Computed values

Hg3BeS4 [I-42m], ε_biax = +1% in the (001) plane, all other strains zero by HSE06 (remark: without LO-TO splitting) → ω_max(Γ) 474 cm⁻¹
SnAl2Se [I-42d] by mTASK → computed band gap E_g 2.09 eV
AlSc2K3Sb3H3 [R3] by HISS+SOC → computed band gap E_g 2.38 eV
ZnMn3C [Pm-3m] by PBEsol → volume per atom 10.8 Å3/atom
GaIn2Lu2N5 [R-3m] by MACE-MPA-0 (machine-learned potential) (remark: without LO-TO splitting) → ω_max(Γ) 585 cm⁻¹
ZnMgSeTe [R3m], (0001) in-plane biaxial strain of +1.6% by GLLB-SC → computed smallest direct gap 2.726 eV
Cd2MgSe3 [P63mc] by HSE06 → computed smallest direct gap 2.045 eV
anatase titanium(IV) oxide [I41/amd], +4.5% [001]/[100] shear strain by DD-r2SCANH → computed smallest direct gap 4.298 eV; vs measured: unstrained TiO2 (anatase, I41/amd): smallest direct gap = 3.98 eV (experiment quoted from earlier work)
Zn4MgSe2Te3 [R3m], +2% axial strain along [1-100] at fixed cross-section by PBEsol → computed smallest direct gap 0.537 eV
CeRbS2 [R-3m], uniaxially strained by +2.4% along [1-100] by BEEF-vdW → net spin moment 0.25 μB/atom
MoHf2SiC4 [P3m1], uniaxially strained by +2.25% along [1-100] by PBEsol → volume per atom 13.5 Å3/atom
Mg4Au2In [R-3m] by PET-MAD-S 1.6 (machine-learned potential) → elastic stiffness c44 20.43 GPa, VRH Poisson's ratio 0.361, polycrystalline longitudinal sound velocity 3.521 km s⁻¹, transverse wave speed c_T in a polycrystalline solid 1.644 km s⁻¹, Debye temperature from elastic constants 202.5 K
Ga2InB2Sb5 [R3m] by HSE12s (remark: doubtful) → computed band gap E_g 0.26 eV
Mg4Sr4SiGe3 [Pm] by LDA → alloy formation enthalpy from the Pnma parent compounds SrMgSi and SrMgGe -0.006 meV per atom
Ta4Bi3InO16 [P1] by r2SCAN → heat of formation -2.45 eV/atom
Na2BeGeSe3S [P1], +1.5% biaxial strain in the (001) plane, other dimensions held by PET-OMat-S (machine-learned potential) → energy relative to the unstrained structure 2.773 meV per atom, direction-averaged in-plane stress σ_ip (positive for tension) 1.204 GPa
In4AsPSb2 [Cm], +2.4% [010]/[100] shear strain by HSE06 → computed smallest direct gap 0.297 eV, energy relative to the unstrained structure 1.225 meV per atom, shear stress σ_s 0.537 GPa
CuCa3Sr [Pm-3m] by r2SCAN+rVV10 → heat of formation 0.02 eV/atom
AgSrI3Br3 [P1] by rev-vdW-DF2 (remark: doubtful: it includes the strain energy of another functional's geometry) → alloy formation enthalpy from the P-1 parent compounds SrAgBr6 and SrAgI6 -8.310 meV per atom
Si2GeSn [Cm], uniaxially strained by -1.5% along [010] by LDA → computed band gap E_g 0.00 eV
Te (tellurium) [P3121], +4.5% [0001]/[1-100] shear strain by HSE06 → ⟨d_NN⟩ 2.792 angstrom, minimum first-shell distance around Te 2.792 angstrom, longest Te bond length in the first coordination shell 2.796 angstrom
Ti4Zn [I4/mmm], -1.2% biaxial strain in the (100) plane by AM05 → density of states within about 0.2 eV of the Fermi energy 1.150 states/eV per atom, energy relative to the unstrained structure 2.742 meV per atom, direction-averaged in-plane stress σ_ip (positive for tension) -2.422 GPa
V2CSi [Pmn21] by MACE-MPA-0 (machine-learned potential) → volume per atom 11.6 Å3/atom
Ga2Cu2ZrSc [P-6m2] by PBEsol → bulk modulus 114 GPa